DFT results

intermetallic Ti₃Ni₄ (R3̄), Ta replacing Ni (14-fold site), 1 out of 16
functional: HSE06
mean density of states in a window of roughly ±0.4 eV centred on EF: 0.652 states/eV per atom

intermetallic IrNi₄, thin film exposing the (100) face, approx. thickness: 8 Å, orientation: {310} (parent cubic basis)
functional: HISS
theoretical band gap: 0.00 eV

Sc3Rh2In3 (P-62m), (10-10) surface, 19.2 Å film
functional: r2SCAN+SOC
remark: doubtful
mean density of states in a window of roughly ±0.2 eV centred on EF: 0.559 states/eV per atom

TiSiC₂ (Pmc2₁), vanadium replacing Ti, 1 out of 8
functional: HSE06
theoretical widest band gap in the vicinity of the Fermi level: 1.221 eV
theoretical energy gap between occupied and unoccupied states: 0.000 eV

scandium magnesium cadmium sulfide Sc₄MgCdS₈ (F4̄3m)
functional: LDA
energy relative to the composition-weighted average of Sc₂CdS₄ and Sc₂MgS₄ in their Fd3̄m forms: 0.494 meV per atom

intermetallic LiSrBi (Pnma), Na replacing Sr, 1 out of 8
functional: r2SCAN
lattice constant a: 8.106 Å
b: 4.927 Å
cell length c: 8.621 Å
average bond length at the dopant site (16 nearest neighbors): 3.688 Å
volumetric strain based on volume per atom: -1.204 %

Si₃Ge₂Sn (Cm)
functional: PET-OMat-S (machine-learned potential)
incompressibility: 65 GPa

beryllium mercury sulfide BeHgS₂ (R3m), (112̄0)-oriented surface, 9.3 Å thin film
functional: HSE06
ionisation energy: 6.23 eV

Pd6AuSn (P-6m2)
functional: HSE06
theoretical band gap: 0.00 eV

Ti₃WGe₄Si₄ (P2)
functional: PBEsol
mean density of states in a window of roughly ±0.4 eV centred on EF: 0.380 states/eV per atom

cesium lithium thorium selenide Cs₂Li₂ThSe₄ (C2/m), neutral Li-on-Se antisite (3-fold site), 27-atom host supercell, chemical potentials taken from the elemental phases
functional: PBEsol
formation enthalpy: 5.10 eV

intermetallic Au₂Ag₃ (I4/mmm), In replacing Ag (next to 8 Ag and 4 Au), 1 out of 15
functional: HSE06
remark: doubtful
energy of substitution: -0.42 eV

cesium lithium thallium chloride Cs₂LiTlCl₆ (Fm3̄m), neutral Cs vacancy defect, periodic cell with 30 atoms
functional: r2SCAN
average outward relaxation of the first-neighbor shell around the defect: 0.034 Å
max. displacement of host atoms: 0.122 Å

intermetallic VMn₂Ga (Fm3̄m)
functional: LDA
remark: doubtful
net magnetic moment μ: 0.50 μB per atom
measured: saturation moment per atom = 0.47 μB (L21, at 4.2 or 5 K)

lithium osmium oxide Li₃OsO₄ (C2/m), (010)-oriented surface, 5.8 Å thin film
functional: PBEsol
remark: not the ground state; doubtful
vacuum work function: 4.27 eV

Pt5Zn3 (Cmmm), Hg substituting for Zn (next to 8 Pt and 4 Zn), 8.33% Hg
functional: PBEsol
mean density of states in a window of roughly ±0.4 eV centred on EF: 0.530 states/eV per atom

intermetallic Hf₅Mn₄Ga (P4/mmm)
functional: PBEsol
net magnetic moment μ: 0.16 μB per atom

intermetallic Ca₂Pt₄AgGa₃ (P4̄m2), neutral Pt vacancy defect (site 1 of 3), 30-atom host supercell, chemical potentials taken from the elemental phases
functional: r2SCAN+SOC
formation enthalpy: 1.92 eV

intermetallic Pd₃Zn₂Al₂(0001) surface (R3̄m), 20.4 Å thin film
functional: r2SCAN-L
mean density of states in a window of roughly ±0.2 eV centred on EF: 0.310 states/eV per atom

3R-TaSe2 (R3m)
functional: TM
theoretical band gap: 0.00 eV
measured: band gap = 0 eV (a metal, no gap)

scandium rhodium boride Sc₂Rh₆B (Fm3̄m), (111)-oriented surface, 4.6 Å thin film
functional: r2SCAN+SOC
mean density of states in a window of roughly ±0.2 eV centred on EF: 1.024 states/eV per atom

scandium aluminum nitride ScAl₅N₆ (P3m1), neutral Al vacancy defect (site 4 of 5), periodic cell with 48 atoms
functional: r2SCAN
net spin magnetization integrated over the cell: 3 μ_B
max. atomic spin moment ms: 0.612 μ_B

FePb₂C₆N₆ (P3̄), two-dimensional (2D) nanosheet, N = 2 layers
functional: r2SCAN
electron affinity: 0.75 eV

silver rhodium fluoride AgRhF₄ (C2/c)
functional: PBEsol+DMFT
long-time d-shell moment in the paramagnet (maximum over sites): 0.043 μ_B
maximum instantaneous local moment of a d shell: 0.810 μ_B